crystal  symmetry  system  theory  remark  result  measured
scheelite calcium wolframate  -  -  DFT (r2SCAN)  -  largest principal value of the r2SCAN BTE lattice thermal conductivity tensor at 300 K 2.92 W m-1 K-1  -
monoclinic Y$_{3}$P$_{2}$Se  C2/m  spin-orbit: if heavy  phonons alone in r2SCAN, at 300 K  -  ρ$_{ph}$(300 K) 15.67 μΩ-cm; electron λ$_{mfp}$ (300 K, r2SCAN, any SOC correction applied) 13.9 nm  -
Zr3SnO8  P-43m  -  DFT (r2SCAN)  -  lattice thermal conductivity κ$_{a}$ at 300 K from r2SCAN BTE calculations 4.03 W m-1 K-1; lattice thermal conductivity along the b axis at 300 K (BTE, r2SCAN) 4.03 W m-1 K-1; κ$_{ph}$ ∥ c (300 K, BTE, r2SCAN) 4.03 W m-1 K-1; r2SCAN BTE mean free path Λ$_{50}$ at 50% thermal conductivity accumulation at 300 K 4.5 nm; mean κ$_{lat}$ at 300 K with no phonon–isotope scattering (r2SCAN phonon BTE) 4.05 W m-1 K-1; four-phonon contribution to the total scattering rate of heat-carrying phonons at 300 K (BTE, r2SCAN) 13.6 %  -
Ho4Mn3RuSi4  Pm  -  DFT (r2SCAN)  -  formation energy -0.7 eV atom⁻¹  -
tetragonal SnS$_{2}$ (stannic sulfide)  I$\bar{4}$2d  -  hybrid DFT (HSE06)  -  calculated E$_{g}$ 3.0 eV  SnS2 (P-3m1): band gap 2.2 eV (298 K, direct)
B1 thorium monoarsenide  -  -  DFT (r2SCAN)  -  volume per atom 27 Å³ per atom  volume 26.62 Å³/atom (diffraction)
Mg3Mo2O7  Cc  -  an independent-particle absorption spectrum (r2SCAN+U)  -  photovoltaic efficiency limit for an absorber thickness of 100 nm 18.8 %  -
monoclinic Tb$_{2}$Fe$_{12}$P$_{7}$  Pm  -  DFT (r2SCAN)  4f moments left out; the magnetic order is undecided  maximum local magnetic moment 2.82 μ_B; μ$_{0M}$ 0.18 T; abs((N_↑ − N_↓)/(N_↑ + N_↓)) at E$_{F}$ 15 %; FM stabilisation energy against the most favourable competing order -36 meV per magnetic atom  -
tetragonal PdPt$_{8}$  I4/mmm  (211) facet  DFT (r2SCAN)  -  surface formation energy 1.9 J/m²  -
tetragonal BaOsSi  P4/nmm  -  DFT (PBEsol)  -  ρ 7.65 g/cc; E$_{hull}$ (compound itself excluded from the hull) -9 meV per atom; electronic density of states at the Fermi level N(E$_{F}$) 0.59 per eV per atom  -
orthorhombic zinc silicon nitride  -  (120) facet  DFT (r2SCAN)  -  surface formation energy 2.2 J/m²  -
monoclinic CaPrSi$_{3}$  P2$_{1}$/m  (111) facet  DFT (r2SCAN)  -  vacuum work function 3.6 eV  -
trigonal K$_{2}$GeF$_{6}$ (potassium germanium fluoride)  P$\bar{3}$m1  (01$\bar{1}$1) facet  DFT (r2SCAN)  -  surface formation energy 0.2 J/m²  -
CdSb-type zinc monoarsenide  -  temperature: 300  hybrid DFT (HSE06)  -  κ$_{ph}$ at 300 K along the most thermally conductive direction, from the BTE at the HSE06 level 3.38 W m-1 K-1; average isotopically pure lattice thermal conductivity at 300 K (BTE, HSE06) 3.14 W m-1 K-1; fraction of the scattering of heat-carrying phonons arising from four-phonon (4ph) processes in an HSE06 Boltzmann transport calculation at 300 K 8.4 %; MFP below which phonons contribute 50% of κ$_{lat}$ at 300 K (HSE06, BTE) 87.1 nm; κ$_{lat}$ (a axis, 300 K, HSE06 BTE) 2.72 W m-1 K-1; b-axis lattice thermal conductivity at 300 K (HSE06, phonon BTE) 3.27 W m-1 K-1  thermal conductivity 2 W/(m K) (295 K, total conductivity measured at 2-400 K)
tetragonal Cd$_{2}$SiS$_{4}$  I$\bar{4}$  temperature: 300  Boltzmann equation in r2SCAN+rVV10  -  κ$_{l}$,avg (300 K, phonon BTE, r2SCAN) 4.72 W m-1 K-1; smallest principal value of the lattice thermal conductivity tensor at 300 K from the Boltzmann transport equation with r²SCAN 3.73 W m-1 K-1; max-to-min anisotropy ratio of the phonon thermal conductivity at 300 K from r²SCAN BTE calculations 1.39; average relative linewidth ⟨Γ/ω⟩ at 300 K from the r2SCAN phonon Boltzmann equation 1.87 %; off-diagonal share of the lattice thermal conductivity at 300 K from r2SCAN Boltzmann transport 1.55 %  -
hexagonal SrAg$_{5}$  P6/mmm  -  DFT (r2SCAN)  -  magnetization M 0.0 μ_B/atom  -
AsSe2  C2  -  DFT (r2SCAN)  -  volume per atom 29 Å³ per atom  -
tetragonal Ga$_{2}$SiSe  I$\bar{4}$2d  -  Boltzmann equation in r2SCAN  -  off-diagonal share of the lattice thermal conductivity at 300 K from r2SCAN Boltzmann transport 1.19 %; max-to-min anisotropy ratio of the phonon thermal conductivity at 300 K from r²SCAN BTE calculations 1.10; smallest principal value of the lattice thermal conductivity tensor at 300 K from the Boltzmann transport equation with r²SCAN 10.69 W m-1 K-1; average relative linewidth ⟨Γ/ω⟩ at 300 K from the r2SCAN phonon Boltzmann equation 0.83 %; κ$_{l}$,avg (300 K, phonon BTE, r2SCAN) 11.42 W m-1 K-1; isotropically averaged lattice contribution to the thermal conductivity for a crystallite size of 20 nm at 300 K (DFT, r2SCAN) 2.92 W m-1 K-1  -
rhombohedral Hf$_{4}$CN$_{3}$  R$\bar{3}$m  -  DFT (r2SCAN)  -  unscreened plasma frequency ω$_{p}$ from the r²SCAN functional 7.42 eV; r2SCAN resistivity of a square wire of width 8 nm at 300 K 24.9 μΩ-cm; phonon-limited resistivity at 77 K from the Ziman formula (r2SCAN) 2.05 μΩ-cm; Drude relaxation time at 300 K (r2SCAN) 5.5 fs; temperature coefficient of the phonon-limited resistivity at 300 K in r2SCAN 0.419 % per K; maximum-to-minimum directional resistivity ratio from the r²SCAN functional 1.31  -
Sr2GeN2  Cmce  -  G₀W₀@r2SCAN  -  G0W0 band narrowing at the Fermi level (r2SCAN starting point) -10 %; r2SCAN+G0W0 occupied QP bandwidth 4.58 eV; G0W0 quasiparticle weight at the Fermi level (r2SCAN starting point) 0.677  -
CaNd2ZrN4  Fmm2  -  DFT (r2SCAN)  4f moments left out  magnetization M 0.0 μ_B/atom  -
rhombohedral ZnCr$_{3}$(SO$_{4}$)$_{6}$  R3  -  r2SCAN+U, with independent particles  -  optical constant k of the film at 365 nm 0.17; 365 nm refractive index (RI) of the film 1.99  -
monoclinic K$_{3}$MnO$_{3}$  P2$_{1}$/c  -  hybrid DFT (HSE06)  -  calculated E$_{g}$ 3.1 eV  -
ScCu2  I4/mmm  -  DFT (r2SCAN)  -  modulus of rigidity (G) 46 GPa; Young's modulus (Y) 122 GPa  -